ordered Ga₀.₅Al₁.₅BP₃ (C2, no. 5) by r2SCAN meta-GGA → lattice constant a 5.107 Å, lattice constant b 15.98 Å, lattice constant c 5.107 Å
Fe2CoSnN (P4/mmm) by r2SCAN meta-GGA → lattice constant a 3.837 Å, lattice constant c 3.972 Å
Heusler FeCo2Ge (Fm-3m), Pt substituting for Co, 1 in 16 by r2SCAN meta-GGA → lattice constant a 5.751 Å, mean distance from the doped site to its 8 nearest neighbours 2.574 Å, change in volume per atom 2.495 %
ordered Sn₀.₅Ge₀.₅Te (C2, no. 5), Bi(Sn) (site 2 of 3), site fraction 1/9 by r2SCAN meta-GGA → lattice constant a 7.527 Å, lattice constant b 13.87 Å, lattice constant c 7.613 Å, mean distance from the doped site to its 6 nearest neighbours 3.223 Å, change in volume per atom 0.203 %
ReInBa₂O₆ (Fm3̄m, no. 225) by GGA-PBEsol → lattice constant a 8.203 Å [measured: a = 8.258 Å]
zinc-blende BeTe, Br(Te), site fraction 1/27 by r2SCAN meta-GGA → lattice constant a 5.652 Å, mean distance from the doped site to its 4 nearest neighbours 2.561 Å, change in volume per atom -0.352 %
gamma-Y₂Si₂O₇ (P2₁/c, no. 14) by r2SCAN meta-GGA → lattice constant a 4.701 Å, lattice constant b 10.85 Å, lattice constant c 5.594 Å
Ga6NP3As2 (P1), S substituting for P (site 1 of 3), 1 in 6 by r2SCAN meta-GGA → lattice constant a 3.834 Å, lattice constant b 6.577 Å, lattice constant c 10.09 Å, mean distance from the doped site to its 4 nearest neighbours 2.477 Å, change in volume per atom 1.095 %
Ni₄PdPtFe₆ (P4mm, no. 99), Ag(Ni) (site 1 of 4), dopant: Ag, 25% by GGA-PBEsol → lattice constant a 2.593 Å, lattice constant c 21.85 Å, mean distance from the doped site to its 12 nearest neighbours 2.710 Å, change in volume per atom 4.660 %
RhScGe (Pnma, no. 62), Ti(Sc), site fraction 1/8 by r2SCAN meta-GGA → lattice constant a 6.505 Å, lattice constant b 4.089 Å, lattice constant c 7.412 Å, mean distance from the doped site to its 16 nearest neighbours 3.075 Å, change in volume per atom -1.245 %
W₂La₂O₉ (P1̄, no. 2), Na(La) (site 1 of 2), site fraction 1/4 by HSE06 hybrid DFT → lattice constant a 7.119 Å, lattice constant b 7.496 Å, lattice constant c 7.267 Å, mean distance from the doped site to its 9 nearest neighbours 2.773 Å, change in volume per atom 2.621 %
rock-salt HfC (Fm3̄m, no. 225), Bi(Hf), site fraction 1/16 by r2SCAN meta-GGA → lattice constant a 4.672 Å, mean distance from the doped site to its 6 nearest neighbours 2.428 Å, change in volume per atom 2.025 %
palmierite-type Ba3Nb2O8 (R-3m), Si substituting for O (2-fold site), 1 in 32 by HSE06 hybrid DFT → lattice constant a 6.115 Å, lattice constant c 21.60 Å, mean distance from the doped site to its nearest neighbour 2.472 Å, change in volume per atom 2.481 %
chalcopyrite ZnGeAs₂ (I4̄2d, no. 122), Na(Ge), dopant: Na, 12.5% by r2SCAN meta-GGA → lattice constant a 5.625 Å, lattice constant c 11.55 Å, mean distance from the doped site to its 4 nearest neighbours 2.886 Å, change in volume per atom 1.256 %
FeCaO₃ (Pnma, no. 62) by r2SCAN meta-GGA → lattice constant a 5.323 Å, lattice constant b 7.480 Å, lattice constant c 5.288 Å, density 4.540 g/cm³, mean distance to the nearest neighbour 1.995 Å, shortest distance between two atoms 1.901 Å [measured: a = 5.35, b = 7.54, c = 5.33 Å (300 K, powder diffraction, on the paper's own axes)]
TaBa₂N₃ (C2/c, no. 15) by HSE06 hybrid DFT → lattice constant a 6.174 Å, lattice constant b 11.84 Å, lattice constant c 13.28 Å, density 6.812 g/cm³, mean distance to the nearest neighbour 2.204 Å, β of the conventional cell 91.09 ° [measured: a = 6.13, b = 11.815, c = 13.263 Å (single crystal, X-ray diffraction, on the paper's own axes)]
AlGa₅Sb₆ (Pmm2, no. 25), Pb(Al), site fraction 1/4 by r2SCAN meta-GGA → lattice constant a 4.361 Å, lattice constant b 13.15 Å, lattice constant c 6.171 Å, change in volume per atom 1.970 %
Mg₃BN₃ (P4/mmm, no. 123), Ge(B), site fraction 1/8 by r2SCAN meta-GGA → lattice constant a 3.096 Å, lattice constant c 7.886 Å, mean distance from the doped site to its 2 nearest neighbours 1.794 Å, change in volume per atom 1.297 %
ordered In₀.₇₅Al₀.₂₅As (P4̄m2, no. 115) by r2SCAN meta-GGA → lattice constant a 4.240 Å, lattice constant c 12.00 Å
Mo₃Nb₂Ta (Cmm2, no. 35) by r2SCAN meta-GGA → lattice constant a 3.212 Å, lattice constant b 4.613 Å, lattice constant c 13.53 Å, density 10.85 g/cm³, mean distance to the nearest neighbour 2.730 Å, shortest distance between two atoms 2.676 Å
LuBiO4 (P2/c) by r2SCAN meta-GGA → lattice constant a 5.183 Å, lattice constant b 5.412 Å, lattice constant c 5.405 Å, density 9.820 g/cm³, mean distance to the nearest neighbour 2.085 Å, β of the conventional cell 92.12 °
FeSi₂ (Cmce, no. 64), Zr(Fe) (site 2 of 2), site fraction 1/16 by HSE06 hybrid DFT → lattice constant a 9.943 Å, lattice constant b 7.720 Å, lattice constant c 7.734 Å, mean distance from the doped site to its 8 nearest neighbours 2.616 Å, change in volume per atom 2.675 %
SnZrSe₄ (Cmc2₁, no. 36) by r²SCAN+D3(BJ) → lattice constant a 3.810 Å, lattice constant b 15.36 Å, lattice constant c 10.87 Å, density 5.490 g/cm³, mean distance to the nearest neighbour 2.557 Å, mean spacing of the layers 7.680 Å
Sr2ZnTeO6 (C2/m), Cl substituting for O (5-fold site), 1 in 24 by r2SCAN meta-GGA → lattice constant a 9.985 Å, lattice constant b 5.633 Å, lattice constant c 5.687 Å, mean distance from the doped site to its 2 nearest neighbours 2.401 Å, change in volume per atom 4.922 %